Simulation summary

1. Al4ZrSc in F-43m, No. 216: r2SCAN+SOC formation energy -0.58 eV/atom
2. AlCuCoTa in Pmm2, No. 25: PBEsol formation energy -0.05 eV/atom
3. ordered Rb0.5K0.5SbS2 in C2, No. 5: MS2 (remark: doubtful: it includes the strain energy of another functional's geometry) formation energy -0.79 eV/atom
4. AlZn3 in P-6m2, No. 187: MACE-MPA-0 (machine-learned potential) formation energy 0.03 eV/atom
5. GaCu2Mn in Fm-3m, No. 225: PBEsol formation energy -0.02 eV/atom
6. SnSrSO6 in P312, No. 149: HSE06 (remark: doubtful: it includes the strain energy of another functional's geometry) formation energy -1.62 eV/atom
7. InNi2Sn in P4/mmm: AM05 formation energy -0.05 eV/atom
8. Sr2As2O2S3 in C2/m: PBEsol formation energy -1.52 eV/atom
9. Cu3Au2 in R-3m, No. 166: PBEsol formation energy 0.08 eV/atom
10. KFr2SbH2F4 in I4/mmm, No. 139: PBEsol formation energy -1.69 eV/atom
11. IrScLiP in F-43m, No. 216: RPA@r2SCAN formation energy -0.74 eV/atom
12. AuMo2C in R3m, No. 160: r2SCAN+SOC formation energy 0.01 eV/atom
13. Zn4Mg2S5Se in Pmm2, No. 25: MACE-MPA-0 (machine-learned potential) formation energy -0.78 eV/atom
14. ordered Si1.5Ge0.5N2O in P1, No. 1: r²SCAN formation energy -1.54 eV/atom
15. InCuNiHf in F-43m, No. 216: LDA formation energy -0.37 eV/atom
16. InGa7Sb8 in F-43m: HSE06 formation energy -0.24 eV/atom
17. ordered LaIn0.5Ga0.5 in P4/mmm, No. 123: r2SCAN+D3(BJ) formation energy -0.64 eV/atom
18. Ti2PbSnO6 in P4mm, No. 99: r²SCAN formation energy -2.50 eV/atom
19. ferroelectric lithium metatantalate in R3c, No. 161: LDA (remark: doubtful: it includes the strain energy of another functional's geometry) formation energy -3.08 eV/atom [observed: formation enthalpy -1416 kJ/mol (rhombohedral, powder, 298 K, oxide melt solution calorimetry with thermochemical cycle)]
20. ordered Cs0.25Rb0.5K0.25H in Cmmm, No. 65: PET-OMAD-S (machine-learned potential) formation energy -0.19 eV/atom
21. In2CuSrGe in I4mm, No. 107: optB88-vdW (remark: doubtful: it includes the strain energy of another functional's geometry) formation energy -0.34 eV/atom
22. InNaGeF6 in P312, No. 149: r²SCAN formation energy -2.61 eV/atom
23. Pb3Se2Te in C2/c, No. 15: r²SCAN formation energy -0.61 eV/atom
24. SnNi2Y2 in Immm, No. 71: r²SCAN formation energy -0.60 eV/atom